Calculations on the (13-3) surface plane of Cs3 I6 Lu1 [C2] with r²SCAN+rVV10 (remark: perhaps lowered by a distortion) yield a surface energy of 0.2 J/m².
Calculations on Cr1 In3 O6 [Ia-3] with r²SCAN+U yield a formation energy of -2.0 eV per atom.
With r²SCAN, we obtain for Ge1 N1 Ti3 [Cmcm] a bulk modulus of 180 GPa.
With r²SCAN, we obtain for Ti4ZnGa3 [Fmmm] a formation energy of -0.5 eV per atom.
With r²SCAN+rVV10, we obtain for Ga3 Os1 [P42/mnm] a volume of 18 Å³ per atom.
Calculations on N1 Ti1 V1 [P31m] with r²SCAN yield a shear modulus of 134 GPa and a Young's modulus of 342 GPa.
Calculations on the (20-1) surface plane of monoclinic Gd2O3 [C2/m] with r²SCAN yield an ionization potential of 6.0 eV.
With r²SCAN, we obtain for Ca1 Ge1 Sr1 [Pnma] a density of 3.63 g/cm³, an energy above competing phases of -32 meV/atom and a cohesive energy of 3.31 eV/atom.
With r²SCAN, we obtain for B3 Ca4 N6 Na1 [Im-3m] a bulk modulus of 90 GPa.
Calculations on sulvanite-type Cu3VSe4 (temperature: 300) with Boltzmann equation in the hybrid HSE06 yield a mean lattice thermal conductivity at 300 K by the Boltzmann equation in HSE06 of 5.40 W/(m K), a lattice thermal conductivity in its worst direction at 300 K by the Boltzmann equation in HSE06 of 5.40 W/(m K), a ratio of the best direction's lattice thermal conductivity to the worst's at 300 K by the Boltzmann equation in HSE06 of 1.00, a mean width of the phonons, as a share of their frequency, at 300 K by the Boltzmann equation in HSE06 of 1.77 % and a share of the lattice thermal conductivity that is tunnelling between modes at 300 K by the Boltzmann equation in HSE06 of 1.33 %. When it is measured, the thermal conductivity is 4.27 W/(m K) (295 K, laser flash).
With r²SCAN, we obtain for Ag3 Pd1 [I4/mmm] a formation energy of -0.1 eV per atom.
Calculations on Os4 Pa1 Sc3 [Im-3m] with r²SCAN yield a net magnetic moment of 0.0 μB per atom.
With r²SCAN, we obtain for CrGeO4 [I41md] a mean linear thermal expansion at 300 K in the full quasi-harmonic approximation by r2SCAN of 5.8 10⁻⁶/K and a share of the positive part of the expansion at 300 K that modes with a negative Grüneisen parameter cancel, by r2SCAN of 0.00 %.
With HSE06, we obtain for CaZrSi2O7 [C2] a lattice thermal conductivity in HSE06 at 300 K in the best direction of 4.16 W/(m K).
With PBEsol, we obtain for T2-V5SiB2 a density of 5.79 g/cm³, an energy above competing phases of -31 meV/atom and a states at Fermi level of 0.45 per eV per atom.
With r²SCAN, we obtain for Hf2NbGe2 [P4/mbm] a net magnetic moment of 0.0 μB per atom.
Calculations on Pd3Pb2Te [Cmcm] with r²SCAN yield a bulk modulus of 93 GPa.
Calculations on Be3 Se4 Zn1 [P-43m] with r²SCAN+rVV10 yield a shear modulus of 47 GPa and a Young's modulus of 118 GPa.
With r²SCAN, we obtain for Ga1 Ge2 Na5 [P21/m] a shear modulus of 12 GPa and a Young's modulus of 31 GPa.
With r²SCAN, we obtain for Ba3 O13 V4 [C2/c] a calculated band gap of 3.4 eV.
Calculations on Ca3 O12 Ti4 Y1 [Im-3m] with r²SCAN+rVV10 yield a formation energy of -3.4 eV per atom.
With r²SCANh, we obtain for Ga1 La3 O6 [Cmc21] a calculated least direct gap of 5.43 eV, a calculated band gap with spin-orbit coupling of 5.31 eV, a density of 6.15 g/cm³ and an energy above competing phases of -6 meV/atom.
Calculations on Au1 Sb1 Sr2 [Fm-3m] with an independent-particle absorption spectrum (r²SCAN+rVV10, shifted to G0W0's gap) (remark: by direct transitions alone, 0.13 eV above the indirect gap) yield a photon energy at which absorption reaches 1 per μm of 1.18 eV.
Calculations on Mg4 Se3 Te1 [Pmn21] with r²SCAN yield a net magnetic moment of 0.0 μB per atom.
With Boltzmann equation in r²SCAN, we obtain for β-PbO2 [P42/mnm] a share of the lattice thermal conductivity that is tunnelling between modes at 300 K by the Boltzmann equation in r2SCAN of 2.00 % and a mean width of the phonons, as a share of their frequency, in r2SCAN at 300 K of 1.9 %.
With strained cells' levels (r²SCAN, without spin-orbit coupling), we obtain for Nb1 O8 Sc1 Se2 [P21/c] an electrons' deformation potential of 0.6 eV.
With HSE06, we obtain for NiVO4 [C2/m] a calculated least direct gap of 2.08 eV, a density of 4.33 g/cm³ and an energy above competing phases of 165 meV/atom.
With r²SCAN+rVV10, we obtain for the (011) surface plane of Br2 Cl1 I1 Nb1 [Immm] an ionization potential of 6.5 eV.
With r²SCAN, we obtain for the (201) surface plane of Ir1 Ni1 P1 [Pnma] (spin-unpolarized) a work function of 5.1 eV.
With r²SCAN, we obtain for Sr2Ni3Si2 [Pmma] a density of 5.09 g/cm³, an energy above competing phases of 63 meV/atom, a cohesive energy of 4.30 eV/atom and a states at Fermi level of 0.62 per eV per atom.
With r²SCAN, we obtain for ZnInGaO4 [R3m] a lattice thermal conductivity along a at 300 K by the Boltzmann equation in r2SCAN of 25.22 W/(m K), a lattice thermal conductivity along b at 300 K by the Boltzmann equation in r2SCAN of 25.22 W/(m K), a lattice thermal conductivity along c at 300 K by the Boltzmann equation in r2SCAN of 16.75 W/(m K), a free path beyond which half of the heat is carried at 300 K by the Boltzmann equation in r2SCAN of 133.0 nm, a mean lattice thermal conductivity with one isotope of each element at 300 K by the Boltzmann equation in r2SCAN of 22.88 W/(m K) and a share of the heat-carrying phonons' scattering that is by four-phonon collisions at 300 K by the Boltzmann equation in r2SCAN of 5.8 %.
Calculations on the (20-25) surface plane of Br3 In1 Sn1 [R3c] with r²SCAN+rVV10 yield a surface energy of 0.2 J/m².